Calculated properties

DFT-PBEsol predicts that the (10-10) surface of MgCdZnTe3 [P63mc] (3.9 Å film) has a calculated E_g^dir of 2.016 eV. GLLB-SC gives 2H-SiC [P63mc] a calculated E_g^dir of 5.501 eV. In the lab, SiC (3C, F-43m) shows a smallest direct gap of 6.0 eV (298 K). vdW-DF-cx gives a freestanding sheet of Pt1 S1 Se1 [P21/m] (N = 3 layers) a calculated E_g^dir of 0.582 eV. DFT-HSE06 gives the (10-10) In1 N1 surface (6.2 Å thin film) a calculated E_g^dir of 1.316 eV. In experiments on bulk In1 N1 (P63mc), the band gap is 0.7 eV (photoluminescence). HSE06@PBE predicts that the (110) surface plane of stishovite (SiO2) (5.9 Å thin film) has a calculated E_g^dir of 6.003 eV. Experiment gives bulk SiO2 (P42/mnm) an optical gap of 8.75 eV (single crystal, 290 K, optical absorption threshold). DFT-r2SCAN gives the (11-20) Mg1 O2 Zn1 surface [R3m] (4.8 Å thin film) a calculated E_g^dir of 2.455 eV. In experiments on Mg1 O2 Zn1 (alloy, P63mc), the band gap is 4.5 eV (film). DFT-HSE06 predicts that the (0001) hexagonal Na3Bi surface [P63/mmc] (14.4 Å thin film) has a calculated E_g^dir of 0.455 eV. As measured, Na3Bi (P63/mmc) has a band gap of 0.3 eV (film, 2 layers, 5 K, scanning tunnelling spectroscopy). DFT-PBEsol gives the (101) defect stannite ZnGa2S4 surface (4.7 Å thin film) a calculated E_g^dir of 2.054 eV. DFT-r2SCAN gives the (010) gamma-Y2Si2O7 surface (16.2 Å thin film) a calculated E_g^dir of 4.815 eV. DFT-PBEsol predicts that the (010) surface of NaLiAl2O4 [C2/m] (4.3 Å film) has a calculated E_g^dir of 2.436 eV. DFT-PBEsol gives the (010) Hf1 O4 Sn1 surface [P21/m] (3.4 Å thin film) a calculated E_g^dir of 2.853 eV. r2SCAN+D3(BJ) predicts that Al2 Se1 Te1 [R3m] has a calculated E_g^dir of 1.810 eV. HSE03 predicts that a (100) thin film of Ge1 Te1 (thickness ~12 Å, Pb replacing the outermost Ge atoms) has a calculated E_g^dir of 0.721 eV. HSE06@PBE gives the (11-20) C2 Si1 Zr1 surface [P63mc] (6.7 Å thin film) a calculated E_g^dir of 1.692 eV. DFT-HSE06 gives the (11-20) Ge1 Se1 Sn1 Te1 surface [R3m] (6.3 Å thin film) a calculated E_g^dir of 1.322 eV. r2SCAN+rVV10 predicts that GeSb2Se4 [R3m] has a calculated E_g^dir of 0.382 eV. DFT (LDA) predicts that a freestanding sheet of 1T-HfS2 (N = 3 layers) has a calculated E_g^dir of 1.755 eV. DFT-HSE06 predicts that the (10-10) h-MgO surface [P63/mmc] (15.2 Å thin film) has a calculated E_g^dir of 4.521 eV. When bulk MgO (rock-salt, Fm-3m) is measured, the band gap is 7.8 eV (approximate). HSE06@PBE gives the (111) surface of K2S [Fm-3m] (16.6 Å film) a calculated E_g^dir of 3.225 eV. DFT-PBE predicts that the (010) Pb4 S3 Sn1 Te2 surface [I4mm] (12.5 Å thin film) has a calculated E_g^dir of 0.485 eV. PBE+D3(BJ) gives the (001) Ge1 O4 Si1 surface [P21/c] (4.7 Å thin film) a calculated E_g^dir of 4.346 eV. PBE+D3(BJ) predicts that InTe [C2/m] (remark: doubtful: the gap is so narrow that the bands may be crossed or inverted) has a calculated E_g^dir of 0.211 eV. In the lab, InTe (tetragonal TlSe-type, I4/mcm) shows a band gap of 0.4 eV (77 K, scanning tunnelling spectroscopy). HSE06@PBE predicts that a sheet of W2MoS5Se [Cm] (1 layer) has a calculated E_g^dir of 2.395 eV. DFT-HSE06 predicts that a sheet of Hf3ZrS4Se4 [Pm] (1 layer) has a calculated E_g^dir of 1.465 eV. HSE06@PBE gives a sheet of BiSbSTe2 [R3m] (1 layer) a calculated E_g^dir of 1.541 eV. DFT-PBEsol predicts that the (11-20) surface of Ga2AsSb [R3m] (4.2 Å film) has a calculated E_g^dir of 1.424 eV. Experiment gives bulk GaAs0.5Sb0.5 (alloy, F-43m) a band gap of 0.81 eV. DFT-HSE06 gives the (110) Nowotny–Juza LiCdAs surface (6.7 Å thin film) a calculated E_g^dir of 1.192 eV. HSE06@PBE predicts that a freestanding sheet of Ga1 S1 [P-6m2] (layer number N = 1) has a calculated E_g^dir of 3.732 eV. Experiment gives bulk Ga1 S1 (P63/mmc) a smallest direct gap of 2.79 eV (powder, diffuse reflectance). PBE0@PBE predicts that a sheet of Ga3Te2Se [Cm] (1 layer) has a calculated E_g^dir of 2.863 eV. Experiment gives Ga3Te2Se (alloy, C2/m) a band gap of 1.78 eV (nanostructure, room-temperature photoluminescence). HSE03 gives the (110) zincblende AlP surface (9.7 Å thin film) a calculated E_g^dir of 1.837 eV. Experimentally, bulk AlP (F-43m) has a smallest direct gap of 3.6 eV (298 K). LAK predicts that the (110) zincblende SiGe surface [F-43m] (3.9-Å-thick slab passivated with hydrogen) has a calculated E_g^dir of 2.713 eV. HSE06@PBE gives the (100) Hf2 K1 La1 O6 surface [I-42m] (11.4 Å thin film) a calculated E_g^dir of 5.539 eV.